Calculated properties

Compound; Symmetry; Case; Theory; Calculated bandgap [eV]; observed
KCsSe; No. 131; -; revM11; 5.83; -
Nb10FeCo; I4/mmm; -; PBEsol+SOC; 0.00; -
HfSiO4; P63mc; on the lattice of TiSiO4; PBEsol+U; 5.04; unstrained HfSiO4 (amorphous): band gap = 6.0 eV
Sn2Mg; No. 12; keeping the InSn2 lattice; HISS; 0.00; -
VLaO4; No. 88; keeping the LaTaO4 lattice; DFT-HSE06; 4.61; unstrained VLaO4 (monoclinic monazite, P21/c): band gap = 3.5 eV (powder)
RhSbS; No. 198; -; PBEsol+DMFT; 1.08; -
MgGeN2; R-3m; -3% biaxial strain in the (10-10) plane, other dimensions held; r²SCANh; 4.03; MgGeN2 (Pna21): band gap = 4.28 eV (film, optical transmittance)
GaScO3; No. 194; -; optB86b-vdW; 2.82; -
VAg; P4/nmm; at 16 GPa; DFT-HSE06; 0.00; -
Ti2BN; No. 63; shear strain of +2.25% between the [100] and [010] directions; r²SCAN+D3(BJ)-ATM; 0.00; -
HgZn4Te5; I-4; -; DFT-HSE06; 1.81; -
KNaMg2Bi2; P4mm; -; evGW0@r²SCAN; 1.03; -
AgLi3Br4; No. 121; -; r²SCAN+SOC; 3.78; -
CsCl3; No. 166; -; HISS; 4.79; -
AlIn4AgSe8; No. 111; -; DFT-HSE06; 1.38; -
Ni2LaBaP2; No. 164; keeping the BaLaNi2As2 lattice; DFT-HSE06; 0.00; -
BiSbSe2Te; P21/m; at 2 GPa; HSE06+D3(BJ); 0.56; BiSbSe2Te (phase not stated) at ambient pressure: band gap = 0.3 eV (single crystal, approximate, bulk gap of topological insulator)
AlVO4; Cmcm; -; DFT-HSE06; 4.70; -
cubic double perovskite WMgBa2O6; -; -; DFT (LDA); 2.94; -
Pd2NbTa; No. 123; -; AM05; 0.00; -
zincblende CoN; -; at 6 GPa; WC; 0.00; -
Ni4Sr3BaSi4; No. 107; at 1 GPa; HSEsol+SOC; 0.00; -
TiZrSi2O8; No. 71; -; DFT-HSE06; 2.91; -
BFCl2; No. 63; at 3 GPa; rSCAN; 5.54; -